We ran PBE on the CoCu(11$\bar{2}$0) surface in R$\bar{3}$m, no. 166 (thickness t = 5.0 Å) and found that its work function is 4.41 eV.

When InGa4P5 in R3m is calculated with PBEsol, the elastic constant C13 is 39.99 GPa, the elastic constant C33 is 165.8 GPa, the elastic constant C44 is 41.42 GPa, the Poisson's ratio (Hill average) is 0.254, the Vickers hardness (empirical estimate) is 7.124 GPa and the longitudinal speed of sound in a polycrystal is 5.757 km/s.

When a film with its surfaces parallel to the (100) planes of MgPb (about 11 Å thick, orientation given in the ordered crystal's axes, with zinc in place of the outermost magnesium) is calculated with WC, the density of states within about 0.2 eV of the Fermi level is 0.415 states/eV per atom.

When a (001)-oriented surface of brezinaite (Cr$_{3}$S$_{4}$) in C2/m, no. 12 (thickness t = 16.2 Å) is calculated with PBE, the magnetic moment is 1.21 μB/atom.

When potassium tetrabromopalladate(II) in P4/mmm, no. 123 is calculated with HSEsol, the computed gap between filled and empty levels is 2.573 eV.

When a neutral Br antisite on the Cl site (Br$_{\mathrm{Cl}}$) (site 1 of 2) in Ru$_{2}$Cl$_{3}$Br$_{3}$ in Amm2, no. 38 (periodic cell with 32 atoms) is calculated with LDA (remark: doubtful), the density of states within about 0.4 eV of the Fermi level is 0.633 states/eV per atom.

When the (11-20) surface of GeSiC in P3m1 (5.0 Å film) is calculated with PBEsol, the mean distance to the nearest neighbour is 1.962 Å, the distance between the film's outermost nuclei is 4.693 Å and the shortest distance between two atoms is 1.814 Å.

We ran PBE on the W$_{4}$GaS$_{8}$(001) surface in F$\bar{4}$3m, no. 216 (thickness t = 9.8 Å) and found that its density of states within about 0.2 eV of the Fermi level is 0.358 states/eV per atom.

When a neutral N vacancy (V$_{\mathrm{N}}$) (next to 2 Hf and 4 Ti) in HfTiN in Cmmm, no. 65 (periodic cell with 24 atoms) is calculated with PBE, the mean outward shift of the defect site's first shell of neighbours is 0.045 Å and the largest shift of a host atom is 0.096 Å.

We ran r2SCAN on the SnGeSi(100) surface in C2/m, no. 12 (film thickness: 18.6 Å, termination: H) and found that its ionization potential is 4.47 eV.

When Pb3HfZrTiO9 in P3m1 is calculated with PBEsol, the highest zone-centre vibration of the computed cell is 798.0 cm⁻¹, the energy of mixing from Pb3Zr2TiO9 and Pb3Hf2TiO9 in the P3m1 structure is 0.445 meV/atom and the hole mass (harmonic mean over directions) is 0.670 m_e.

When O replacing N (O$_{\mathrm{N}}$) (site 6 of 6) in Hf$_{2}$TiNb$_{3}$N$_{6}$ in P3m1, no. 156 (dopant: O, 4.17%) is calculated with r2SCAN, the density of states within about 0.4 eV of the Fermi level is 0.305 states/eV per atom.

When Ba$_{4}$Al$_{2}$TaNbO$_{12}$ in I4/mmm, no. 139 is calculated with PBE0@PBE, the computed band gap is 3.28 eV.

When the (110) surface of zinc-blende InSb in F-43m (11.5 Å film) is calculated with PET-MAD-S 1.6+D3(BJ) (machine-learned potential), the surface energy is 0.58 J/m2.

We ran HSE06@PBE on wurtzite CdTe in P63mc and found that its computed smallest direct gap is 1.289 eV. In the lab, CdTe (wurtzite, P63mc) shows a band gap of 1.53 eV (nanostructure, micro-photoluminescence).

We ran MACE-MPA-0 (machine-learned potential) on Mg$_{3}$Cd$_{3}$Se$_{4}$S$_{2}$ in Cm, no. 8 and found that its volume is 27.4 Å³/atom.